First-principles data

We ran MACE-MPA-0 (machine-learned potential) on ordered Ge0.25Si0.75 (Pmmn, No. 59) and found that its formation energy from the elements is 0.01 eV atom⁻¹.

When Cu4LiNi7 (Pmm2, No. 25) is calculated with SevenNet-0 (machine-learned potential), the formation energy from the elements is 0.00 eV atom⁻¹.

When InGaSTe (R3m) is calculated with rev-vdW-DF2, the formation energy from the elements is -0.45 eV atom⁻¹.

We ran rSCAN on Rb3SbSeTe3 (R3m) (remark: doubtful: it includes the strain energy of another functional's geometry) and found that its formation energy from the elements is -0.85 eV atom⁻¹.

When Hf3STe5 (P3m1) is calculated with r2SCAN+D3(BJ), the formation energy from the elements is -1.12 eV atom⁻¹.

When Ta3ScB4 (Pmm2, No. 25) is calculated with RPA@r2SCAN, the formation energy from the elements is -0.75 eV atom⁻¹.

We ran r2SCAN+D3(BJ)-ATM on C2N4O4Te3 (C2/c, No. 15) and found that its formation energy from the elements is 0.40 eV atom⁻¹.

We ran DFT-PBEsol on Hg2Zn3Se3Te2 (R3m) and found that its formation energy from the elements is -0.35 eV atom⁻¹.

When Zn2Ga2N2SO (Pm) is calculated with SevenNet-l3i5 (machine-learned potential), the formation energy from the elements is -0.64 eV atom⁻¹.

When Mg3BeSe2Te2 (Pmm2, No. 25) is calculated with DFT-PBEsol, the formation energy from the elements is -0.84 eV atom⁻¹.

When ordered Ba2.5Sr1.5CaZn (I4mm, No. 107) (I4mm ordering, 53% unlike pairs) is calculated with hybrid DFT (HSE06) (remark: doubtful: it includes the strain energy of another functional's geometry), the formation energy from the elements is -0.03 eV atom⁻¹.

When CuPd (Pnma, No. 62) is calculated with DFT (r2SCAN), the formation energy from the elements is -0.11 eV atom⁻¹. In the lab, CuPd (Pm-3m) shows a formation enthalpy of -25.3 kJ/mol.

We ran OFR2 on SnAuSc (P-6m2, No. 187) and found that its formation energy from the elements is -0.64 eV atom⁻¹.

We ran r2SCAN+rVV10 on ReSSe (P6_3mc, No. 186) (remark: doubtful: it includes the strain energy of another functional's geometry) and found that its formation energy from the elements is -0.25 eV atom⁻¹.

When SnPbSi6C4Ge4 (Amm2) is calculated with DFT-PBEsol, the formation energy from the elements is 0.35 eV atom⁻¹.

We ran hybrid DFT (HSE06) on Pb4SnS2Te3 (I4mm, No. 107) (remark: doubtful: it includes the strain energy of another functional's geometry) and found that its formation energy from the elements is -0.42 eV atom⁻¹.

We ran WC on ordered Hf0.5Ti0.5O2 (P4/nmm, No. 129) (remark: doubtful: it includes the strain energy of another functional's geometry) and found that its formation energy from the elements is -3.31 eV atom⁻¹. In experiments on Hf0.5Ti0.5O2 (orthorhombic alpha-PbO2 type, disordered, Pbcn), the formation enthalpy is -3.513 eV/atom (powder, 298 K, oxide-melt solution calorimetry with tabulated oxide enthalpies).

When TaPt6Ga (P4/mmm) is calculated with DFT (r2SCAN), the formation energy from the elements is -0.64 eV atom⁻¹.

When ordered Hf0.25Ti0.75C (Pmmm, No. 47) is calculated with PET-MAD-S 1.6 (machine-learned potential), the formation energy from the elements is -0.15 eV atom⁻¹.

We ran hybrid DFT (HSE06) on MgSc2HfO6 (R3) and found that its formation energy from the elements is -3.55 eV atom⁻¹.

When Bi2Ag3KRb2 (R-3m, No. 166) is calculated with hybrid DFT (HSE06) (remark: doubtful: it includes the strain energy of another functional's geometry), the formation energy from the elements is -0.31 eV atom⁻¹.

When AuAgLa4Si4 (Cm, No. 8) is calculated with DFT (r2SCAN) (remark: doubtful: it includes the strain energy of another functional's geometry), the formation energy from the elements is -0.76 eV atom⁻¹.

We ran SevenNet-0 (machine-learned potential) on Bi2CdSr2 (Cmc2_1, No. 36) and found that its formation energy from the elements is -0.72 eV atom⁻¹.

We ran SCAN+rVV10 on Nb2MoRu (P4/mmm) and found that its formation energy from the elements is -0.30 eV atom⁻¹.